Computed values

At the MACE-MPA-0 (machine-learned potential) level, Gd3GaO [Pm-3m] (remark: not the ground state) shows a mean atomic volume of 22.0 Å3/atom. According to r2SCAN, IrCu8 [I4/mmm] (uniaxial [110] strain of +0.75%) has a mean atomic volume of 11.8 Å3/atom. At the rSCAN level, TiPdTe4 [P-3m1] shows a mean atomic volume of 27.6 Å3/atom. At the PET-OMat-S+D3(BJ) (machine-learned potential) level, 4H-GaSe shows a mean atomic volume of 24.5 Å3/atom. Measurements on it find a volume of 24.41 Å³/atom (diffraction). According to LDA, RhAl3 [Pm-3m] has a mean atomic volume of 13.9 Å3/atom. At the PET-OMAD-S (machine-learned potential) level, Ag5In [P-62m] shows a mean atomic volume of 17.3 Å3/atom. According to SG4, Ge4Si3C [Pm] has a mean atomic volume of 18.3 Å3/atom. According to AM05, RbK2TaSe4 [I-42m] has a mean atomic volume of 37.7 Å3/atom.